W16O in P-4m2, no spin; r²SCAN; calculated band gap 0.00 eV
Sb8Se3S9 in P-1; DD-RSH-CAM with spin-orbit coupling; calculated band gap 1.61 eV
monoclinic strontium aluminate; DD-RSH-CAM with spin-orbit coupling; calculated band gap 8.29 eV [experiment: band gap 6.5 eV]
titanium disulfide in R-3m; rev-vdW-DF2; calculated band gap 0.00 eV [experiment: TiS2 (1T, P-3m1): band gap 0.17 eV]
BiMgCrO5 in P21/c; HSE06; calculated band gap 1.92 eV
Sn4TeSe3 in Pm; HSE06; calculated band gap 0.80 eV
ordered Mg0.75Zn0.25Te in P-43m; DD-r2SCANH with spin-orbit coupling; calculated band gap 3.08 eV
Eu2Br5 in P21/m; HSE06; calculated band gap 0.00 eV
Cs10AsNS8Cl4 in Imm2; HSEsol; calculated band gap 2.49 eV
chalcopyrite magnesium silicon phosphide in I-42d; evGW0; calculated band gap 2.40 eV [experiment: band gap 2.34 eV (chalcopyrite, UV-vis-NIR transmittance)]
MgCd4Se5 in P3m1; HSE06; calculated band gap 1.71 eV
AgHg2AlS4 in I-42m; G0W0 with spin-orbit coupling; calculated band gap 1.63 eV